DFT results

1. LiMnAlF6 (space group R3): DFT-PBE mass density 3.23 g cm⁻³, energy above the lowest-energy combination of other phases 45 meV atom⁻¹, cohesion energy 4.73 eV atom⁻¹ [measured: LiMnAlF6 (trigonal): density = 3.45 g/cm³ (X-ray density)]
2. AlV(BO3)2 (space group R-3): DFT-PBE V/N 8.7 A^3/atom
3. FeRe2O8 (space group C2/m): r2SCAN+U mass density 4.48 g cm⁻³, energy above the lowest-energy combination of other phases 13 meV atom⁻¹
4. Li3SrTaO5 (space group P-1): DFT-r2SCAN V/N 11.8 A^3/atom
5. MgH2 (space group P6_3/mmc): DFT-r2SCAN heat of formation -0.02 eV atom⁻¹ [measured: MgH2 (phase not stated): formation enthalpy = -76.1 kJ/mol (mean of calorimetric and van't Hoff values, calorimetry and van't Hoff)]
6. ZrTi2Ru (space group P4/mmm): DFT-r2SCAN net magnetization 0.00 μB/atom
7. Cu2FeSiS4 (space group P-4m2): DFT-r2SCAN heat of formation -0.42 eV atom⁻¹
8. BaRhF7 (space group P-1): DFT-r2SCAN mass density 4.18 g cm⁻³, energy above the lowest-energy combination of other phases 13 meV atom⁻¹, cohesion energy 4.01 eV atom⁻¹
9. ThNbO4F (space group Pnma): DFT-r2SCAN net magnetization 0.00 μB/atom
10. LuBr3 (space group R-3): r2SCAN+D4 mass density 5.14 g cm⁻³, energy above the lowest-energy combination of other phases -411 meV atom⁻¹ [measured: density = 5.17 g/cm³ (rhombohedral)]
11. VBr2 (space group P-3m1): DFT-HSE06 calculated energy band gap 4.02 eV
12. AgBi2Se3Cl (space group P21/m): DFT-PBE V/N 26.6 A^3/atom [measured: volume = 25.25 Å³/atom (diffraction)]
13. CuFe3O6 (space group P2_1): DFT-r2SCAN maximum local moment m_max 3.71 Bohr magnetons, Js 0.35 T, energy of the lowest non-ferromagnetic order relative to the ferromagnetic state -144 meV per magnetic atom
14. EuAlF5 (space group C2/c): DFT-PBE net magnetization 1.00 μB/atom
15. Rb3TiCl4F2 (space group I4/mmm): r2SCAN+rVV10 spin polarisation of the current along its most favourable direction 0.0 %, largest altermagnetic band splitting 0.00 eV, average altermagnetic (AM) splitting of opposite-spin bands 0.000 eV
16. YPtSi (space group P6_3/mmc): DFT-r2SCAN net magnetization 0.00 μB/atom
17. Ni(OH)F (space group Pmn2_1): PBE+U maximum local moment m_max 1.72 Bohr magnetons, Js 0.00 T, energy of the lowest non-ferromagnetic order relative to the ferromagnetic state -15 meV per magnetic atom
18. BaNiCuGe2 (space group I-4m2): DFT-r2SCAN heat of formation -0.39 eV atom⁻¹
19. TiV4PdSb2 (space group P-4m2): DFT-r2SCAN net magnetization 0.00 μB/atom
20. LiFeO2 (space group Pnma): r2SCAN+U heat of formation -1.88 eV atom⁻¹ [measured: LiFeO2 (cubic, Fm-3m): formation enthalpy = -769 kJ/mol, or -1.993 eV/atom (298 K)]
21. IrBi2 (space group Pnma): DFT-r2SCAN heat of formation 0.03 eV atom⁻¹
22. thoreaulite (SnTa2O6): DFT-HSE06 calculated Eg^dir 3.09 eV
23. Bi2SnSe4 (space group R-3m): HSE06 with spin-orbit coupling calculated energy band gap 0.00 eV
24. Au3Pb2P2 (space group R-3m): DFT-r2SCAN V/N 23.8 A^3/atom